HSE06 gives Mg3N2 (space group R-3c, no. 167) an optical dielectric constant of 5.19, an optical index n of 2.28, a birefringence of 0.170, a sub-bandgap reflectance of 0.152 and an electronic polarizability of 8.32 Å³ per formula unit. Measurements on Mg3N2 (Ia-3) find a refractive index of 2.3 (film, at 886 nm, spectroscopic ellipsometry). r2SCAN predicts that Sr2C3 (space group Fdd2, no. 43) has an optical dielectric constant of 6.12, an ionic dielectric constant of 6.87, an optical index n of 2.47, a birefringence of 0.516, a sub-bandgap reflectance of 0.180 and an electronic polarizability of 14.2 Å³ per formula unit. HSE06 gives Ca2MgFeSi4O12 (space group C2) an optical dielectric constant of 2.89, an optical index n of 1.70, a birefringence of 0.031, a sub-bandgap reflectance of 0.067 and an electronic polarizability of 20.6 Å³ per formula unit. r2SCAN predicts that AgIn(BF4)2 (space group P-3, no. 147) (remark: has imaginary modes) has an optical dielectric constant of 2.24, an optical index n of 1.50, a birefringence of 0.011, a sub-bandgap reflectance of 0.040, an electronic polarizability of 12.6 Å³ per formula unit and a highest polar LO phonon frequency of 1123 cm-1. HSE06 gives Zn2SnTe4 (space group P-42m, no. 111) an optical dielectric constant of 9.57, an optical index n of 3.09, a birefringence of 0.021, a sub-bandgap reflectance of 0.262 and an electronic polarizability of 39.0 Å³ per formula unit. r2SCAN gives GeO2 (space group Cc) an optical dielectric constant of 2.61, an ionic dielectric constant of 2.39, an optical index n of 1.62, a birefringence of 0.007, a sub-bandgap reflectance of 0.055 and an electronic polarizability of 4.04 Å³ per formula unit. In experiments on GeO2 (P42/mnm), the electronic permittivity is 4.1 (in the basal plane). In experiments on GeO2 (amorphous), the refractive index is 1.607 (at 589 nm). In experiments on GeO2 (hexagonal, P3121), the size of the birefringence is 0.04. HSE06 predicts that Ta3Sb(PO4)6 (space group R3, no. 146) has an optical dielectric constant of 3.05, an optical index n of 1.75, a birefringence of 0.029, a sub-bandgap reflectance of 0.074 and an electronic polarizability of 47.7 Å³ per formula unit. HSE06 gives Sn(AsO4)F (space group Pnma, no. 62) an optical dielectric constant of 2.85, an optical index n of 1.69, a birefringence of 0.093, a sub-bandgap reflectance of 0.065 and an electronic polarizability of 8.86 Å³ per formula unit. r2SCAN gives CuRhGeS4 (space group Imma, no. 74) an optical dielectric constant of 12.3, an ionic dielectric constant of 3.26, an optical index n of 3.51, a birefringence of 0.084, a sub-bandgap reflectance of 0.310 and an electronic polarizability of 22.8 Å³ per formula unit. r2SCAN predicts that PtSnSe (space group P2_13, no. 198) has an optical dielectric constant of 21.7, an ionic dielectric constant of 7.35, an optical index n of 4.66, a birefringence of 0.000, a sub-bandgap reflectance of 0.418 and an electronic polarizability of 13.2 Å³ per formula unit. r2SCAN and r2SCAN+rVV10 predicts that MgSnAsP (space group Cc, no. 9) has an optical dielectric constant of 8.82, an ionic dielectric constant of 2.45, an optical index n of 2.97, a birefringence of 0.113, a sub-bandgap reflectance of 0.246 and an electronic polarizability of 18.0 Å³ per formula unit. HSE06 predicts that Zr3O3N2 (space group Cm, no. 8) has an optical dielectric constant of 5.02, an optical index n of 2.24, a birefringence of 0.217, a sub-bandgap reflectance of 0.147 and an electronic polarizability of 15.6 Å³ per formula unit.